Calculated properties

[PBE] ordered W0.25Mo0.75S2 in Cm, nanosheet, 1 layer: ionization energy = 5.88 eV
[PBEsol] MoW2O9 in P-3m1: density = 6.118 g/cm³, mean distance to the nearest neighbour = 1.899 Å, lattice constant a = 5.378 Å, lattice constant c = 6.585 Å, mean distance from W to its 6 nearest neighbours = 1.904 Å, mean distance from Mo to its 6 nearest neighbours = 1.895 Å
[LDA (VWN)] (110) rock-salt HfC surface, 4.9 Å film (remark: doubtful: it includes the strain energy of another functional's geometry): surface energy = 4.17 J/m2; vs experiment: HfC (phase not stated): mean surface energy = 1.825 J/m² (1773 K, multiphase equilibrium)
[PBE] (110) ordered GaP0.5As0.5 surface in Pmc21, 3.4 Å film: electron affinity = 3.44 eV
[SevenNet-0 (machine-learned potential)] ordered ScInAl0.5Ga1.5O6 in R3: energy of formation = -2.33 eV/atom
[PBEsol] ordered Ga0.5Al1.5O3 in R3, mercury atom occupying a gallium lattice site (Hg_Ga), 1 in 4: net spin moment of the cell = 1 μB, largest spin moment on one atom = 0.178 μB
[PET-OMAD-S (machine-learned potential)] (11-20) ordered InP0.5Sb0.5 surface in R-3m, 6.0 Å film: surface energy = 0.60 J/m2
[LDA] Hf3W3Mo2N8 in Pm: volume = 10.3 Å³/atom
[r2SCAN] W2MoC3 in P-6m2, phosphorus atom occupying a carbon lattice site (P_C) (next to 3 Mo and 3 W), 8.33% P: density of states within about 0.4 eV of the Fermi level = 0.159 states/eV per atom
[LDA] Sc2Ge2Se5 in P-3m1, nanosheet, 1 layer (remark: doubtful: it includes the strain energy of another functional's geometry): energy of formation = -1.04 eV/atom
[PBEsol] Rh3Si2 in P-3m1: energy of formation = -0.86 eV/atom
[revPBE] (100) WGeSi surface in C2/m, 4.1 Å film (remark: doubtful: it includes the strain energy of another functional's geometry): surface energy = 1.57 J/m2
[LDA] Cr2SOBr2, nanosheet: largest spin moment on one atom = 2.900 μB, energy of mixing from CrSBr and CrOBr as such sheets = 193.1 meV/atom
[LDA] SnSSe in P-3m1: computed smallest direct gap = 1.059 eV
[PBE] (110) VNiSi surface in F-43m, 3.9 Å film: net moment = 0.33 μB/atom
[PBEsol] (11-20) CdZnPF surface in P-6m2, 6.1 Å film: ionization energy = 5.30 eV
[r2SCAN] (11-20) Ge3SSeTe surface in P3m1, 4.0 Å film: electron affinity = 3.84 eV
[LDA (VWN)] ordered Mg0.5Zn0.5Cl2 in P2/m: mean electron mass = 0.43 m_e
[PBEsol] ordered AlAs0.25Sb0.75 in R3m, under +3% of biaxial strain in the (0001) plane ({111} on the underlying cubic axes): lattice constant a = 4.399 Å, lattice constant c = 41.16 Å
[PET-OMat-S (machine-learned potential)] TiTaC2 in R-3m, vanadium atom occupying a titanium lattice site, 1 in 7: substitution energy = 1.24 eV
[PBEsol] rhombohedral MoS2, nanosheet, 5 layers (remark: doubtful): ionization energy = 5.34 eV; vs experiment: MoS2 (2H monolayer, P63/mmc): ionisation energy = 6.02 eV (monolayer, UPS)
[WC] TiTaMo6 in P4/mmm, Pb substituting for Ti, 1 in 4: density of states within about 0.4 eV of the Fermi level = 0.700 states/eV per atom
[PBE0@PBE] (100) tetragonal ZrO2 surface, 3.6 Å film: electron affinity = 1.59 eV; vs experiment: ZrO2 (phase not stated): electron affinity = 2.07 eV
[PBE] CuPt-ordered In0.5Ga0.5P in R3m: volume = 23.6 Å³/atom